Computed values

PBE+D3(BJ) predicts that niningerite (MgS) has a static dielectric constant of 13.9. As measured, it has a static permittivity of 11 (rock salt).
PBEsol gives alpha-cristobalite-like CO2 in P41212, #92 (-2.4% isotropic strain within the (001) plane) a static dielectric constant of 6.7. In experiments on unstrained CO2 (Pa-3), the static permittivity is 2.12 (polycrystal, 96% dense, time-domain reflectometry).
PBEsol predicts that LaO4ScSr in I4mm, #107 (cell parameters taken from SrLaAlO4) has a static dielectric constant of 24.0.
PBEsol predicts that INa in Fm-3m, #225 has a static dielectric constant of 7.2. Experimentally, it has a static permittivity of 7.28 (NaCl type).
BLYP predicts that BrK in F-43m, #216 has a static dielectric constant of 3.6. As measured, BrK (B1, Fm-3m) has a static permittivity of 4.9 (at 100 Hz to 10 GHz).
PBEsol gives Lu2O2S in P-3m1, #164 a static dielectric constant of 13.8.
PBEsol predicts that rock-salt HNa (+2.4% [001] uniaxial strain, lateral dimensions fixed) has a static dielectric constant of 10.0.
LDA gives NaYAsBr in R3m (+1% biaxial strain in the (0001) plane) a static dielectric constant of 14.6.
PBE+D3(BJ) gives zinc-blende CGe ([111] axis strained uniaxially by +3.6%) a static dielectric constant of 11.4.
PBE+D3(BJ) gives 1T-HfS2 in P-3m1 (+1.6% biaxial strain in the (0001) plane) a static dielectric constant of 30.4. As measured, unstrained HfS2 (P-3m1) has a static permittivity of 23.1 (in the basal plane, infrared reflectivity).
PBEsol gives CdMg3S3Se3Zn2 in P31m, #157 ([0001] axis strained uniaxially by +2.4%) a static dielectric constant of 8.6.
PBE predicts that In2Mg2O5 in P63/mmc, #194 has a static dielectric constant of 14.3.